alpha-La2W2O9 by DSH → computed widest DOS gap near the Fermi level E_F 5.745 eV, computed HOMO-LUMO gap 5.745 eV
CaY2O4 [Fd-3m], Pb substituting for Y, 1 in 16 by DFT-PBEsol → computed widest DOS gap near the Fermi level E_F 2.475 eV, computed HOMO-LUMO gap 0.163 eV
Be2Ge2PAs3 [C2] by LC-ωPBE → computed widest DOS gap near the Fermi level E_F 5.700 eV, computed HOMO-LUMO gap 5.700 eV
MgCd4Zn3S8 [P3m1] by DFT-HSE06 → computed widest DOS gap near the Fermi level E_F 2.403 eV, computed HOMO-LUMO gap 2.403 eV
Ge3Si2 [I-4m2], Sn substituting for Si (site 1 of 2), 1 in 20 by DFT-HSE06 → computed widest DOS gap near the Fermi level E_F 0.971 eV, computed HOMO-LUMO gap 0.971 eV; vs measured: Si0.4Ge0.6 (alloy, amorphous): optical gap 1.53 eV (film, hydrogenated (about 10 at.% H), E04 gap (absorption 10^4 cm-1), photothermal deflection spectroscopy)
Zn2Mo3O8 [P6_3mc], As incorporated on the O sublattice (next to 2 Mo and 1 Zn), 1 in every 16 substituted by DFT-HSE06 (remark: doubtful: the cells may differ in a second way, such as a distortion that only some of them made, so their differences needn't come from the stated change) → computed widest DOS gap near the Fermi level E_F 0.724 eV; vs measured: undoped Zn2Mo3O8 (polar hexagonal A2Mo3O8 (kamiokite type), P63mc): band gap 1.75 eV (single crystal, optical transmittance)
Na2PbGeSe4 [Cm] by DFT-r2SCAN → computed widest DOS gap near the Fermi level E_F 1.768 eV, computed HOMO-LUMO gap 1.768 eV
Ga2Al5P4As3 [R3m], Si incorporated on the P sublattice (site 3 of 4), 1 in every 16 substituted by DFT-HSE06 → computed widest DOS gap near the Fermi level E_F 1.617 eV, computed HOMO-LUMO gap 0.000 eV
Sr2SnO4 [P42/ncm], Lu substituting for Sn, 1 in 4 by mBEEF → computed widest DOS gap near the Fermi level E_F 3.299 eV, computed HOMO-LUMO gap 0.000 eV; vs measured: undoped Sr2SnO4 (Cmce): optical gap 4.6 eV (roughly, at an unstated temperature, by optical absorption)
Al2BPAs2 [P3m1] by mBEEF → computed widest DOS gap near the Fermi level E_F 0.794 eV, computed HOMO-LUMO gap 0.794 eV
Cs2Al2P2O9 [P-1], neutral P-site vacancy, calculated in a cell of 45 atoms by DFT-HSE06 → computed widest DOS gap near the Fermi level E_F 2.856 eV, computed HOMO-LUMO gap 2.584 eV, total spin moment m_s of the cell 1 Bohr magnetons, largest single-site spin moment (m_max) 0.636 Bohr magnetons
BaScAuSe3 [Cmcm], Sr incorporated on the Ba sublattice, 1 in every 6 substituted by DD-RSH-CAM+SOC → computed widest DOS gap near the Fermi level E_F 1.775 eV, computed HOMO-LUMO gap 1.775 eV